{"formula": "V₂GeO₆", "sg": "No. 12", "case": "(100) surface plane, 20.6 Å thick", "xc": "HSE06", "theoretical VBM–CBM gap [eV]": 0.0}
{"formula": "antiperovskite La₃InO", "case": "Va_La[0] center, 40-atom supercell, referenced to the pure elements", "xc": "PBEsol", "E_form [eV]": 1.8}
{"formula": "HfNbWC₃", "sg": "No. 156", "case": "(11-20) surface plane, 9.5 Å thick", "xc": "r²SCAN+D3(BJ)", "specific surface energy [J m⁻²]": 3.5}
{"formula": "NiAs-type palladium monotelluride", "xc": "LDA", "DOS within ~0.4 eV of E_F [states/eV per atom]": 0.510}
{"formula": "VCo₃", "sg": "No. 221", "case": "Pt_V center, 1 in every 8 substituted", "xc": "HSE06", "substitution energy [eV]": 2.9}
{"formula": "La₂FeSnO₆", "sg": "No. 148", "case": "Fe_La[0] center, supercell size: 40 atoms", "xc": "r²SCAN", "remark": "not the ground state", "avg. 1NN radial relaxation around the defect (+ outward, − inward) [angstrom]": -0.364, "greatest distance moved by any host atom [angstrom]": 0.385}
{"formula": "HfZrSn", "sg": "No. 129", "case": "Ge_Sn center, 1 in every 8 substituted", "xc": "r²SCAN", "substitution energy [eV]": -0.6}
{"formula": "Rh₇Co₂", "sg": "No. 162", "case": "(10-10) surface plane, 7.9 Å thick", "xc": "PBEsol", "remark": "not the ground state", "total magnetic moment per atom [μB/atom]": 0.5}
{"formula": "TaRuSi", "sg": "No. 62", "case": "(010) surface plane, 7.7 Å thick", "xc": "r²SCAN", "mean NN distance [angstrom]": 2.451, "slab thickness d between the centres of the outermost atoms [angstrom]": 5.912, "shortest interatomic contact [angstrom]": 2.343}
{"formula": "CaZnPH", "sg": "No. 186", "xc": "PET-OMAD-S (machine-learned potential)", "Voigt–Reuss–Hill shear modulus [GPa]": 51.50, "VRH Young's modulus [GPa]": 121.1, "single-crystal elastic constant C11 [GPa]": 145.1, "single-crystal elastic constant C12 [GPa]": 26.71, "single-crystal elastic constant C13 [GPa]": 29.68, "single-crystal elastic constant C33 [GPa]": 103.4}
{"formula": "LaGe₅", "sg": "No. 71", "xc": "r²SCAN", "cell parameter a [angstrom]": 3.986, "b lattice parameter [angstrom]": 6.330, "unit-cell parameter c [angstrom]": 10.07, "measured": "a = 4.029, b = 6.307, c = 9.978 Å (single crystal, single-crystal X-ray diffraction, on the paper's own axes)"}
{"formula": "Sr2Li2CuAgO4", "sg": "C2", "xc": "PBEsol", "enthalpy of mixing ΔH_mix from the P-4m2 end members SrLiCuO₂ and SrLiAgO₂ [meV/atom]": -13.90, "hole effective mass (harmonic mean over directions) [mₑ]": 1.083}
{"formula": "Ti8N4O", "sg": "P-4m2", "case": "neutral Ti vacancy (next to 3 N and 1 O), 26-atom cell", "xc": "PBEsol", "remark": "doubtful: the average over energy may be far from the value at the Fermi level itself, and can even change the other way", "DOS within ~0.4 eV of E_F [states/eV per atom]": 0.575}
{"formula": "AgSn2TeSe3", "sg": "R-3m", "case": "neutral N interstitial, 28-atom cell, from the pure elements", "xc": "optPBE-vdW", "remark": "doubtful: it includes the strain energy of another functional's geometry", "E_form [eV]": 1.5}
{"formula": "cinnabar cadmium telluride", "sg": "No. 152", "case": "Mg_Cd center, 1 in every 12 substituted", "xc": "HSE06", "theoretical largest spacing between adjacent energy levels near the Fermi level [eV]": 1.030, "theoretical E_gap (HOMO-LUMO) [eV]": 1.030, "measured": "undoped CdTe (zincblende, F-43m): band gap 1.43 eV (298 K)"}
{"formula": "Ca₅InGa₂", "sg": "No. 69", "case": "Caᵢ[0] center, supercell size: 32 atoms", "xc": "r²SCAN", "DOS within ~0.4 eV of E_F [states/eV per atom]": 0.646}
{"formula": "RuIr7", "sg": "Fm-3m", "case": "Pt substituting for Ir (next to 12 Ir), 1 in 28", "xc": "HSE06", "substitution energy [eV]": 0.2}
{"formula": "ZrTiTe₃", "sg": "No. 11", "xc": "r²SCAN", "volume [Å3/atom]": 27}
{"formula": "GaAlBAs3", "sg": "Imm2", "case": "(100) surface, 9.4 Å film", "xc": "r²SCAN+D3(BJ)", "specific surface energy [J m⁻²]": 0.9}
{"formula": "chalcopyrite-type CuPN₂", "case": "Cl_N center, 1 in every 16 substituted", "xc": "HSE06", "substitution energy [eV]": 5.1}
{"formula": "brookite (titania)", "case": "(010) surface plane, 4.6 Å thick", "xc": "BLYP", "remark": "doubtful: it includes the strain energy of another functional's geometry", "specific surface energy [J m⁻²]": 0.6, "measured": "TiO2 (brookite, Pbca): mean surface energy 1 J/m² (calorimetry)"}
{"formula": "CrRu2", "sg": "C2/m", "xc": "r²SCAN", "shortest interatomic contact [angstrom]": 2.544}
{"formula": "silver difluoride (AgF₂)", "sg": "No. 140", "xc": "r²SCAN+SOC", "theoretical minimum direct band gap [eV]": 0.149, "measured": "AgF2 (alpha-AgF2, Pbca): band gap 2.2 eV (ceramic, spectroscopic ellipsometry)"}
{"formula": "Cd₃Hg₃S₅Te", "sg": "No. 8", "case": "Va_S[0] center (site 1 of 3), 36-atom supercell, referenced to the pure elements", "xc": "SevenNet-l3i5 (machine-learned potential)", "E_form [eV]": 1.6}
{"formula": "Cd₄Zn₂S₃Te₃", "sg": "No. 156", "case": "In_Cd center (site 2 of 4), 1 in every 12 substituted", "xc": "PBEsol", "remark": "doubtful: the moment doesn't fit the electron count, so bands are partly filled on this k-mesh", "total spin magnetic moment of the cell [μB]": 0.778, "largest local magnetic moment (spin contribution) [μB]": 0.161}
{"formula": "Ti2V11", "sg": "R-3m", "case": "neutral V vacancy (16-fold site), 52-atom cell", "xc": "PBEsol", "DOS within ~0.4 eV of E_F [states/eV per atom]": 1.343}
{"formula": "Mg₂Fe₃P", "sg": "No. 166", "xc": "PET-OMat-S (machine-learned potential)", "remark": "not the ground state", "single-crystal elastic constant C44 [GPa]": 66.01, "Poisson's ratio (Hill)": 0.200}
{"formula": "3R-ScCuO₂", "case": "Cd_Cu center, 1 in every 7 substituted", "xc": "r²SCAN", "remark": "doubtful", "theoretical largest spacing between adjacent energy levels near the Fermi level [eV]": 1.238, "measured": "undoped ScCuO2 (3-layer polytype, R-3m): optical gap 3.88 eV (powder, UV-vis absorption spectra)"}
{"formula": "GaAlSe3", "sg": "Cmc21", "xc": "LDA", "hole effective mass (harmonic mean over directions) [mₑ]": 1.413}
{"formula": "LaCu2Sb2", "sg": "Cmme", "case": "Cd substituting for Sb (4-fold site), 1 in 12", "xc": "r²SCAN", "DOS within ~0.4 eV of E_F [states/eV per atom]": 0.246}
{"formula": "Pd₃ZnIn₂", "sg": "No. 123", "case": "(101) surface plane, 12.0 Å thick", "xc": "r²SCAN", "theoretical VBM–CBM gap [eV]": 0.0}
{"formula": "Rb₂PdSSe", "sg": "No. 44", "case": "(100) surface plane, 3.7 Å thick", "xc": "PBEsol", "ionisation energy [eV]": 3.6}